rhombohedral Au3Rb2CsSb2 (space group #166)
functional: HSE06
remark: doubtful
average electron effective mass: 0.34 m₀

rhombohedral Mo2W3Ta2 (space group #166)
functional: HSE06
cell volume per atom: 16 Å³ per atom

monoclinic InYLi2SeS3 (space group #6)
functional: PET-OMat-S+D3(BJ) (machine-learned potential)
B_0: 53 GPa

CaRh2C2 (space group Fddd)
functional: MACE-MPA-0 (machine-learned potential)
lowest zone-center optical phonon frequency (negative if imaginary): 80.27 cm^-1

trigonal PtZrHfSe6 (space group #156), +1% isotropic strain within the (0001) plane
functional: rVV10
electronic density of states near the Fermi level (within about 0.2 eV): 0.106 states/eV per atom
E_strain: 2.082 meV atom⁻¹
average in-plane stress (σ_xx + σ_yy)/2 (tensile > 0): 1.318 GPa

tetragonal ZnPt2Au (space group #123)
functional: optB88-vdW
remark: without LO-TO splitting
highest-frequency Γ mode without LO–TO splitting: 178 cm^-1

monoclinic Ga2Au2GeO6 (space group #12), external pressure of 9 GPa
functional: HSE06
calculated smallest direct gap: 1.593 eV

rhombohedral VB2 (space group #166)
functional: HSE06
cell volume per atom: 8 Å³ per atom
observed: VB2 (P6/mmm): volume = 7.82 Å³/atom (diffraction)

Sr2NbO4 (space group I4/mmm), +1% uniaxial strain along [110]
functional: OFR2
cell volume per atom: 14 Å³ per atom

zincblende ZnTe, uniaxially strained by +1% along [111]
functional: PET-OMat-S (machine-learned potential)
isotropic average of the lattice thermal conductivity tensor at 300 K: 12.98 W/(m·K)
in-plane (⊥ c) lattice thermal conductivity at 300 K: 12.95 W/(m·K)
lattice thermal conductivity κ_L along c at 300 K: 13.05 W/(m·K)
direction-averaged lattice contribution to the thermal conductivity at 300 K with every element isotopically pure: 13.35 W/(m·K)
observed: unstrained ZnTe (F-43m): thermal conductivity = 18 W/(m K) (300 K)

Cs2Rb2Au2HCl (space group P2/m)
functional: r2SCAN
average electron effective mass: 0.66 m₀

triclinic Ga3Al5O12 (space group #1)
functional: SCAN+rVV10
cell volume per atom: 9 Å³ per atom

Mo2IrSi3 (space group P4/mmm), +3% biaxial strain in the (110) plane
functional: LDA (VWN)
calculated band-gap energy: 0.0 eV

cubic AlIn7As8 (space group #216)
functional: LDA
cell volume per atom: 27 Å³ per atom

monoclinic AgKAsCl6 (space group #5)
functional: LDA
remark: doubtful: it includes the strain energy of another functional's geometry
formation energy: -1.0 eV per atom

Na3SbS2Se2 (space group Fmm2)
functional: r2SCANh
cell volume per atom: 25 Å³ per atom

rhombohedral KHF2 (space group #166)
functional: SevenNet-0 (machine-learned potential)
cell volume per atom: 18 Å³ per atom
observed: KHF2 (I4/mcm): volume = 13.68 Å³/atom (diffraction)

monoclinic AlBN2 (space group #7), uniaxially strained by +0.5% along [001]
functional: HSE06
calculated band-gap energy: 3.9 eV

orthorhombic Cd4BeSe3Te2 (space group #44)
functional: PBEsol
cell volume per atom: 28 Å³ per atom

monoclinic ZnCdMgO3 (space group #11)
functional: PBEsol
aggregate shear-wave velocity V_S: 3.026 km/s
θ_D from the mean sound velocity: 458.8 K

InAl3AsBi3 (space group Amm2)
functional: r2SCAN
formation energy: -0.1 eV per atom

Na4Br3Cl (space group Amm2)
functional: HSE06
formation energy: -1.7 eV per atom

cubic Na2KP (space group #225)
functional: PBEsol
average electron effective mass: 0.12 m₀

SnCdP2 chalcopyrite
functional: HSE06
cell parameter a: 5.933 Å
c: 11.59 Å
crystallographic density D_x: 4.772 g/cc
mean NN distance: 2.534 Å
shortest Sn nearest-neighbour distance: 2.518 Å
maximum first-shell Sn–neighbour separation r_max: 2.518 Å
observed: a = 5.9, c = 11.518 Å (chalcopyrite, 298 K), density = 4.853 g/cm³ (chalcopyrite, X-ray)